DFT results

Task: estimate the GGA-PBEsol result for tetragonal Li4Zn3 (I4/mmm, no. 139).
Answer: enthalpy of formation -0.11 eV atom⁻¹

Q: What does MACE-MPA-0 (machine-learned potential) give for monoclinic Ta2TiO6 (C2/m, no. 12) (C2/m ordering, 67% unlike pairs)?
A: The enthalpy of formation is -2.94 eV atom⁻¹.

Q: What does r²SCAN give for NiIrPt4Al8 (P2/m)?
A: The enthalpy of formation is -1.01 eV atom⁻¹.

Task: estimate the LDA result for tetragonal CrPt4 (I4/m, no. 87) (remark: not the ground state; doubtful: it includes the strain energy of another functional's geometry).
Answer: enthalpy of formation -0.06 eV atom⁻¹

Q: What does SevenNet-0 (machine-learned potential) give for trigonal ordered AgIn0.5Ga0.5Se2 (P-3m1, no. 164)?
A: The enthalpy of formation is -0.28 eV atom⁻¹.

Task: estimate the GAM result for orthorhombic Ti2BiSb3 (Fmm2, no. 42).
Answer: enthalpy of formation -0.17 eV atom⁻¹

Q: What does GGA-PBEsol give for orthorhombic ScZr5Co6 (Immm, no. 71) (FM state)?
A: The enthalpy of formation is -0.32 eV atom⁻¹.

Q: What does GGA-PBEsol give for LaAgPb2Al (I-4m2)?
A: The enthalpy of formation is -0.18 eV atom⁻¹.

Task: estimate the GGA-PBEsol result for Al5N2PAs2 (R3m) (R3m order with 10% unlike pairs).
Answer: enthalpy of formation -0.51 eV atom⁻¹

Q: What does LDA give for tetragonal Ru4Ni5 (I4/mmm, no. 139) (remark: doubtful: it includes the strain energy of another functional's geometry)?
A: The enthalpy of formation is 0.13 eV atom⁻¹.

Task: estimate the LDA result for orthorhombic TaNiTe5 (Cmcm, no. 63).
Answer: enthalpy of formation -0.22 eV atom⁻¹

Task: estimate the SevenNet-l3i5 (machine-learned potential) result for CaRhC (P42/mmc) (remark: doubtful: it relaxed to a cell whose proportions differ from the given one's by over 8%).
Answer: enthalpy of formation -0.12 eV atom⁻¹

Task: estimate the GGA-PBEsol result for tetragonal RuCo6Ni (P4/mmm, no. 123).
Answer: enthalpy of formation 0.09 eV atom⁻¹

Q: What does BEEF-vdW give for Sr6ZnIn (Cmmm)?
A: The enthalpy of formation is -0.17 eV atom⁻¹.

Task: estimate the GGA-PBEsol result for tetragonal BaMoO4 (I4_1/amd, no. 141).
Answer: enthalpy of formation -2.61 eV atom⁻¹
In the lab, BaMoO4 (scheelite, tetragonal, I41/a) shows a formation enthalpy of -1548 kJ/mol (powder, 298.15 K, solution calorimetry).

Task: estimate the GGA-PBEsol result for tetragonal Sr2ScNbO6 (I4/m, no. 87).
Answer: enthalpy of formation -3.23 eV atom⁻¹